## hexagonal BaAlBO3F2 (P-62c), -0.5% biaxial strain in the (0001) plane
GGA-PBEsol results
theoretical smallest direct gap: 6.437 eV
measured: unstrained BaAlBO3F2 (P-62c): optical gap = 7.52 eV (UV absorption edge)

## Janus SnSSe
GW (G0W0@PBE) results
theoretical smallest direct gap: 1.855 eV

## WSSe, 2D sheet, +2% uniaxial strain along a shortest lattice vector
GLLB-SC results
theoretical smallest direct gap: 2.086 eV

## anatase-type tin dioxide, -3% uniaxial strain along [110], other dimensions held
HSE06@PBE results
theoretical smallest direct gap: 3.919 eV
measured: unstrained SnO2 (P42/mnm): band gap = 3.6 eV (bulk)

## 2H-SiGe
GW (G0W0@LDA) results
theoretical smallest direct gap: 0.821 eV

## Bi2SbAsSe3Te3, 2D sheet
LDA results
theoretical smallest direct gap: 0.911 eV

## double perovskite Ba2CaMoO6
HSE06@PBE results
theoretical smallest direct gap: 4.016 eV

## hexagonal YPbPI2 (P-6m2)
PBE0 results
theoretical smallest direct gap: 1.993 eV

## trigonal GaAlPAs (P3m1), +0.5% biaxial strain in the (0001) plane
HSE06@PBE results
theoretical smallest direct gap: 1.893 eV

## ε-iron monosilicide (P2_13), at 8 GPa
GGA-PBE results
theoretical smallest direct gap: 0.164 eV
measured: FeSi (cubic FeSi (B20), P213) at ambient pressure: smallest direct gap = 0.07 eV (single crystal, 7 K, spectroscopic ellipsometry)

## rhombohedral CdZnSi2O6 (R3)
r²SCAN results
theoretical smallest direct gap: 3.830 eV

## cubic TiGeO4 (F-43m)
BLYP results
theoretical smallest direct gap: 3.984 eV

## α-magnesium antimonide, -2.25% biaxial strain in the (0001) plane, other dimensions held
GW (G0W0@PBEsol) results
theoretical smallest direct gap: 1.945 eV

## monoclinic In4S5Se (C2), +1% uniaxial strain along [100]
LDA results
theoretical smallest direct gap: 0.312 eV

## trigonal Cd2SeTe (P3m1)
GW (G0W0@PBE) results
theoretical smallest direct gap: 0.703 eV

## Zn3SSe2 (P3m1)
GW (G0W0@LDA) results
theoretical smallest direct gap: 1.815 eV